First-principles data

* rhombohedral intermetallic Ca2Mg3Pd (space group R-3m): r2SCAN theoretical band gap 0.00 eV
* YNbO4 (space group I41/amd): HSE06 theoretical band gap 5.69 eV [experiment: YNbO4 (C2/c): optical gap 4.4 eV (at an unstated temperature, from Tauc plots of transmittance, on a single crystal)]
* NaInSnF6 (space group P312), +1% biaxial strain in the (0001) plane, other dimensions held: r2SCAN theoretical band gap 3.43 eV
* Cs2Na2Mg4As3P (space group I4mm), at 2 GPa: HSE06 theoretical band gap 1.60 eV
* In2Ga2AlAs5 (space group Imm2), on the lattice of In2Ga2AlSb5: HSE06 theoretical band gap 0.00 eV
* rhombohedral ordered Sc0.25In0.25Al0.5N (space group R3m): r2SCAN theoretical band gap 1.96 eV
* YLiSSe (space group Cmm2): evGW0@PBEsol theoretical band gap 3.36 eV
* rhombohedral lanthanum molybdenum oxide La6MoO12 (space group R-3), at 8 GPa: HSE06 theoretical band gap 3.66 eV
* orthorhombic zinc germanate (space group Pbam), on the lattice of Zn2SiO4: DD-RSH-CAM theoretical band gap 5.63 eV [experiment: unstrained Zn2GeO4 (R-3): band gap 4.9 eV (300 K)]
* hexagonal intermetallic NiSn (space group P6/mmm): HSE06 theoretical band gap 0.00 eV
* InAu2Sb (space group Pm), +1.5% uniaxial strain along [010]: HSEsol+SOC (remark: doubtful: it relaxed to a cell whose proportions differ from the given one's by over 8%) theoretical band gap 0.00 eV
* trigonal tantalum zirconium vanadium nitride Ta2ZrV2N5 (space group P3m1): PBEsol theoretical band gap 0.00 eV
* orthorhombic scandium hafnium telluride Sc2HfTe4 (space group Cmmm), +2% biaxial strain in the (001) plane: rev-vdW-DF2 theoretical band gap 0.00 eV
* orthorhombic InCd2PN4 (space group Pmn2_1): HSE06 theoretical band gap 1.43 eV
* monoclinic ordered Mg0.5Zn0.5S0.5Se0.25Te0.25 (space group Pm): HSE06 theoretical band gap 2.61 eV
* tetragonal In4GeSb2Te (space group I-42m): LC-ωPBE theoretical band gap 4.24 eV